Be2 Cd2 S3 Se1 (space group #38) | DFT (r2SCAN) | static dielectric constant κ 9.2
Ca1 Cl6 Sb1 Tl1 (space group #149) | DFT (PBEsol) | static dielectric constant κ 12.7
Ba1 O6 Sn1 W1 (space group #149) | DFT (r2SCAN) | static dielectric constant κ 15.4
Cd1 Mg3 S2 Te2 (space group #6) | DFT (r2SCAN) | static dielectric constant κ 7.9
La3O4At (space group P4/mmm) | SG4 | static dielectric constant κ 17.8
Ca2 I1 N1 (space group #194) | r²SCAN+D3(BJ)-ATM | static dielectric constant κ 13.2
antifluorite lithia, +6.75% shear deformation between [001] and [110] | DFT (LDA) | static dielectric constant κ 7.0 [experiment: unstrained Li2O (Fm-3m): static permittivity = 6 (at 7-15 GHz, before irradiation, microwave cavity perturbation)]
F1 I1 O1 Sn2 (space group #67) | DFT (PBEsol) | static dielectric constant κ 66.3
Be1 Br3 Cs1 (space group #36) | DFT (r2SCAN) | static dielectric constant κ 5.5
Mg4 Ra2 S1 Se5 (space group #5) | DFT (PBEsol) | static dielectric constant κ 15.4
zinc-blende boron monophosphide | BLYP | static dielectric constant κ 8.9 [experiment: static permittivity = 11 (cubic, 298 K)]
ordered Ba0.25Ca0.75Se (space group #123), external pressure of 2 GPa | DFT (PBEsol) | static dielectric constant κ 14.6
Zn6S3Se2Te (space group P-4m2) | DFT (PBEsol) (remark: doubtful) | static dielectric constant κ 10.1
Br1 Cl4 I1 K2 S1 (space group #79) | DFT (r2SCAN) | static dielectric constant κ 10.2
Ba2 Ca1 Pb1 Te4 (space group #10) | DFT (PBEsol) | static dielectric constant κ 17.7
Ba2ScSbO6 (space group Fm-3m), +0.75% biaxial strain in the (001) plane | DFT (r2SCAN) | static dielectric constant κ 21.2 [experiment: unstrained Ba2ScSbO6 (tetragonal): static permittivity = 24.3 (at 1 MHz)]
germanium oxide (GeO2) (space group #46), -1% axial strain in the [100] direction | DFT (PBEsol) | static dielectric constant κ 4.4 [experiment: unstrained GeO2 (P42/mnm): static permittivity = 14.5 (single crystal, in the basal plane, infrared reflectance)]
In3Al2P2As3 (space group Imm2) | DFT (PBEsol) (remark: doubtful) | static dielectric constant κ 13.9
Ga2 S1 Se1 Te2 Zn1 (space group #1), biaxial ε_∥ = +0.8%, (100) plane | DFT (PBEsol) (remark: doubtful) | static dielectric constant κ 12.3
Al2 Ga3 P3 Sb2 (space group #44) | r²SCAN+D3(BJ) (remark: doubtful) | static dielectric constant κ 12.2
rock-salt magnesium selenide (space group #225), [001] axis strained by +3.6%, remaining dimensions unchanged | DFT (LDA) | static dielectric constant κ 22.0
Ag1 Cd1 Na1 S4 Si1 (space group #82) | DFT (PBEsol) | static dielectric constant κ 8.4
Ga1 Li1 Pt1 Zr1 (space group #216) | DFT (r2SCAN) | static dielectric constant κ 24.1
Ag6 F8 Sr1 (space group #148) | DFT (r2SCAN) (remark: doubtful) | static dielectric constant κ 10.1
Al2 As2 In1 P1 (space group #119) | DFT (PBEsol) (remark: doubtful) | static dielectric constant κ 12.8
ordered Cd0.25Zn0.75Te (space group #160) | DFT (r2SCAN) | static dielectric constant κ 10.7
ordered In0.2Al0.8Sb (space group #119), biaxial ε_∥ = -2.4%, (001) plane | DFT (PBEsol) (remark: doubtful) | static dielectric constant κ 14.1
Cd2ZrO4 (space group Pbam) | DFT (PBEsol) | static dielectric constant κ 32.7
Na2 Ra1 S4 Si1 (space group #121) | DFT (PBEsol) | static dielectric constant κ 9.7
Al2 La1 Lu1 O6 (space group #156) | r²SCAN+D3(BJ) | static dielectric constant κ 14.1
beta-zirconium(IV) molybdate, -2% axial strain in the [100] direction | DFT (r2SCAN) | static dielectric constant κ 13.3
As1 Li1 Sr1 (space group #129) | DFT (PBEsol) (remark: doubtful) | static dielectric constant κ 20.6